{"compound": "orthorhombic Ba2Ga2Se5", "space_group": "No. 61", "method": "the study of doping limits (r2SCAN+rVV10, against HSE06's band edges)", "lowest Fermi level attainable by p-type doping, referenced to the VBM [eV]": -0.18, "n-type doping limit below the CBM [eV]": 0.34, "larger of the n-type and p-type doping limits [eV]": 0.34}
{"compound": "orthorhombic LiYGe", "space_group": "No. 62", "method": "r2SCAN meta-GGA", "bulk modulus [GPa]": 61}
{"compound": "CuFeS2", "space_group": "I-42d", "system": "(100) surface, slab: large", "method": "the study of adsorption in HSE06 (starting from r2SCAN's structures)", "energy of hydrogen adsorption with the Heyd–Scuseria–Ernzerhof (HSE06) functional [eV]": -0.91}
{"compound": "TlBaBiTeO6", "space_group": "F-43m", "method": "r2SCAN meta-GGA", "volume [Å3/atom]": 15.4}
{"compound": "cubic Sc4BiSb3", "space_group": "No. 221", "method": "r2SCAN meta-GGA", "total magnetic moment per atom [Bohr magnetons per atom]": 0.00}
{"compound": "triclinic AgGa5Se8", "space_group": "No. 1", "method": "r2SCAN+rVV10", "volume [Å3/atom]": 24.4}
{"compound": "cubic CsTaO3", "space_group": "No. 227", "method": "r2SCAN+rVV10", "calculated density [g/cm3]": 7.59, "energy relative to competing phases [meV/atom]": 49, "cohesive energy [eV per atom]": 6.38}
{"compound": "Ag3O", "space_group": "P-31m", "system": "(0001) surface", "method": "r2SCAN meta-GGA", "surface energy γ [J/m²]": 0.95}
{"compound": "monoclinic Cu27Pb2Sn24Bi4", "space_group": "No. 12", "method": "r2SCAN meta-GGA", "modulus of elasticity in shear [GPa]": 32, "E [GPa]": 84}
{"compound": "rhombohedral In7AsP6", "space_group": "No. 146", "method": "r2SCAN+rVV10", "ΔHf [eV per atom]": -0.35}
{"compound": "tetragonal Zn5Sn2Si3N10", "space_group": "No. 82", "system": "(310) facet", "method": "r2SCAN+rVV10", "remark": "may be polar", "surface energy γ [J/m²]": 2.30}
{"compound": "orthorhombic ZnAlP3", "space_group": "No. 34", "method": "r2SCAN meta-GGA", "ΔHf [eV per atom]": -0.40}
{"compound": "monoclinic HgCd5Te2Se4", "space_group": "No. 5", "system": "v_Cd×", "method": "r2SCAN+rVV10", "net moment change per monovacancy (ΔM_vac) [μ_B]": 0.00}
{"compound": "monoclinic Lu6ThPdGe2Si10", "space_group": "No. 6", "method": "r2SCAN meta-GGA", "total magnetic moment per atom [Bohr magnetons per atom]": 0.00}
{"compound": "TiNbMo", "space_group": "P3m1", "system": "(21-30) surface", "method": "DFT (PBEsol)", "surface energy γ [J/m²]": 2.58}
{"compound": "Cu4Mg8Al3GeSe16", "space_group": "Cm", "method": "r2SCANh", "computed Eg^SOC [eV]": 0.56, "calculated density [g/cm3]": 4.00, "energy relative to competing phases [meV/atom]": 45}
{"compound": "Li4ZnWO6", "space_group": "C2/m", "system": "(11-1) surface", "method": "r2SCAN meta-GGA", "surface energy γ [J/m²]": 0.80}
{"compound": "InReO4", "space_group": "C2/c", "method": "r2SCAN meta-GGA", "total magnetic moment per atom [Bohr magnetons per atom]": 0.00}
{"compound": "Mg2ZnO3", "space_group": "Immm", "method": "HSEsol", "computed energy band gap [eV]": 4.86}
{"compound": "KAg23Ni7InF48", "space_group": "P1", "method": "r2SCAN+U", "ΔHf [eV per atom]": -1.64}
{"compound": "hexagonal HgHf2Zr2N3", "space_group": "No. 194", "system": "(10-12) facet", "method": "r2SCAN meta-GGA", "surface energy γ [J/m²]": 1.91}
{"compound": "monoclinic WO2", "space_group": "No. 14", "method": "r2SCAN+U", "modulus of elasticity in shear [GPa]": 79, "E [GPa]": 201}
{"compound": "tetragonal ZnIn4As4Te", "space_group": "No. 82", "method": "r2SCAN meta-GGA", "total magnetic moment per atom [Bohr magnetons per atom]": 0.00}
{"compound": "LiNb14O15", "space_group": "Pmmm", "method": "r2SCAN meta-GGA", "bulk modulus [GPa]": 235}
{"compound": "tetragonal Zn2AlVN4", "space_group": "No. 82", "method": "r2SCAN meta-GGA", "modulus of elasticity in shear [GPa]": 83.7, "E [GPa]": 218}
{"compound": "Li2ZnSnS4", "space_group": "I-4", "expt.": "Li2ZnSnS4 (Pc): band gap = 2.87 eV (powder, diffuse reflectance)", "method": "HSE06 hybrid DFT", "computed direct band gap [eV]": 3.34}
{"compound": "tetragonal CdBeTe2", "space_group": "No. 115", "method": "r2SCAN+rVV10", "computed direct band gap [eV]": 2.13}
{"compound": "orthorhombic Tb3Cu3AlSi2", "space_group": "No. 36", "system": "(011) facet", "method": "r2SCAN meta-GGA", "surface energy γ [J/m²]": 1.34}
{"compound": "VCuSi", "space_group": "P4/nmm", "system": "elements: metals", "method": "DFT-LDA", "minimum swap energy ΔE_swap over pairs of unlike atoms [eV]": 2.00}
{"compound": "orthorhombic CsGaTi2O6", "space_group": "No. 71", "method": "r2SCAN+rVV10", "total magnetic moment per atom [Bohr magnetons per atom]": 0.00}
{"compound": "tetragonal Mg17OsS18", "space_group": "No. 123", "method": "r2SCAN+rVV10", "volume [Å3/atom]": 17.2}
{"compound": "trigonal Sr3Ga2Ge4O14", "space_group": "No. 150", "system": "(02-21) facet", "method": "DFT (PBEsol)", "surface energy γ [J/m²]": 1.11}